Computed values

## Ca3Cu2Zn2P4 in P-3m1
DFT (PBEsol) results
atomic volume: 18.2 Å^3/atom
measured: volume = 18.71 Å³/atom (diffraction)

## BaSr2Ti3O9 in P-3m1, uniaxially strained by +1.6% along [11-20]
rigid-ion Morse (force field) results
atomic volume: 12.4 Å^3/atom